| formula | space group | case | method | remark | result | observed |
|---|---|---|---|---|---|---|
| cubic Laves phase TiCr2 | - | +3.38% shear strain between [001] and [110] | WC | - | density of states within about 0.2 eV of the Fermi level 0.555 states/eV per atom | - |
| Rb2SeSO5 | P1 | - | HSE | - | computed band gap 5.32 eV | - |
| rocksalt burnt lime | - | - | LDA | - | static dielectric constant 14.9 | static permittivity 12 (NaCl type) |
| V5Pb | Cmmm | - | r2SCAN+rVV10 | - | formation energy 0.11 eV/atom | - |
| CBrN | Pmmn | at 2 GPa | PET-OMat-S+D3(BJ) (machine-learned potential) | without LO-TO splitting | highest zone-center phonon frequency 2229 cm-1 | CBrN (Pmmn) at ambient pressure: highest zone-centre phonon 2190 cm⁻¹ (polycrystal, 78 K, Raman) |
| CaGa3Al | I4mm | at 8 GPa | HSE | - | computed band gap 0.00 eV | - |
| stannite Cu2ZnSiTe4 | I-42m | at 1.5 GPa | MS1 | - | computed band gap 0.49 eV | Cu2ZnSiTe4 (tetragonal, I-42m) at ambient pressure: band gap 1.47 eV |
| In3Al4P7 | R3m | - | GGA-PBEsol | - | lowest optical phonon at the zone centre (negative if imaginary) 36.72 cm⁻¹; mean electronic relative permittivity 9.297; long-wavelength refractive index (mean over directions) 3.049 | - |
| SrMg2TeO6 | R-3 | at 10 GPa | r²SCAN | - | change in volume -6.317 % | - |
| Sr2IrO3 | Immm | - | HSE | - | computed band gap 0.00 eV | - |
| In2O3 | R3m | - | r²SCAN | - | lowest optical phonon at the zone centre (negative if imaginary) 93.85 cm⁻¹; lattice thermal conductivity across the c axis at 300 K 6.584 W/(m K) | In2O3 (cubic, Ia-3): thermal conductivity 13.09 W/(m K) (single crystal, 298 K) |
| SnGeSiO6 | P312 | - | WC | - | computed smallest direct gap 2.370 eV | - |
| CsKPdC2 | P3m1 | - | HSE | - | density 3.670 g/cm³; mean distance to the nearest neighbour 2.184 Å; lattice constant a 5.468 Å; lattice constant c 5.286 Å; mean distance from the Cs site to its 12 nearest neighbours 3.570 Å | - |
| BaMnGe | P4/nmm | -1% biaxial strain in the (100) plane | r2SCAN+rVV10 | doubtful: this method may have relaxed the cell to another structure than the given one | volume 30.6 Å³/atom | unstrained BaMnGe (P4/nmm): volume 26.93 Å³/atom (diffraction) |
| GeSi3 | Pmn21 | - | LDA | - | volume 20.1 Å³/atom | - |
| Na4ZnSb2 | R-3m | - | r²SCAN | - | density 2.964 g/cm³; mean distance to the nearest neighbour 2.881 Å; lattice constant a 5.370 Å; lattice constant c 26.97 Å; mean distance from the Na site to its first shell of neighbours 3.611 Å | - |
| MgZnZr2Bi2 | Imma | - | LDA | doubtful: it includes the strain energy of another functional's geometry | energy of mixing from MgZrBi and ZnZrBi in the P4/nmm structure 15.55 meV/atom | - |
| stishovite (silicon(IV) oxide) | - | - | GGA-PBEsol | - | volume 7.9 Å³/atom | volume 7.77 Å³/atom (diffraction) |
| MnFe2Si | Fm-3m | +1.2% shear strain between [110] and [001] | HSE | - | computed band gap 0.00 eV | - |
| lithium niobate-type magnesium titanium trioxide | - | - | LDA | - | computed band gap 3.46 eV | MgTiO3 (R-3): band gap 3.7 eV (298 K) |
| orthorhombic tungsten monoboride | - | - | optB88-vdW | - | volume 10.6 Å³/atom | WB (I41/amd): volume 10.27 Å³/atom (diffraction) |
| lithium fluoride | P6_3/mmc | - | PBEsol+D3 | - | volume 9.3 Å³/atom | LiF (Fm-3m): volume 8.17 Å³/atom (diffraction) |
| Cs2SeF2Br4 | I4/mmm | - | rMS-RPBEl | - | hole mass (harmonic mean over directions) 2.668 m_e | - |
| V7Rh | Im-3m | - | r²SCAN | - | lattice constant a 5.952 Å; density 7.238 g/cm³; mean distance to the nearest neighbour 2.577 Å | - |
| KSnAs | P3m1 | - | r²SCAN | - | hole mass (harmonic mean over directions) 0.382 m_e | - |
| MoTiAl2 | P4/mmm | - | MS2 | - | formation energy -0.32 eV/atom | - |
| RuCu2Ag | F-43m | - | RPA@PBEsol | doubtful: it includes the strain energy of another functional's geometry | formation energy 0.48 eV/atom | - |
| Cs2SrFeO6 | Fm-3m | - | PET-OMat-S (machine-learned potential) | not the ground state | shear modulus (Hill average) 28.06 GPa; Young's modulus (Hill average) 72.69 GPa; elastic constant C11 102.4 GPa; elastic constant C12 37.46 GPa; elastic constant C44 25.46 GPa; Poisson's ratio (Hill average) 0.295 | - |
| K2CdSiSe4 | I-42m | - | GGA-PBEsol | - | bulk modulus 24 GPa | - |
| MoN2 | P63/mmc | at 5 GPa | GGA-PBEsol | without LO-TO splitting | highest zone-center phonon frequency 1165 cm-1 | - |
| iron dioxide | P4_2nm | +1.6% uniaxial strain along [100] | HSE | - | computed band gap 1.28 eV | - |
| SrZn2F6 | C2/m | - | r²SCAN | - | lattice constant a 10.19 Å; lattice constant b 4.010 Å; lattice constant c 7.388 Å; density 4.191 g/cm³; mean distance to the nearest neighbour 2.042 Å; β of the conventional cell 119.2 ° | - |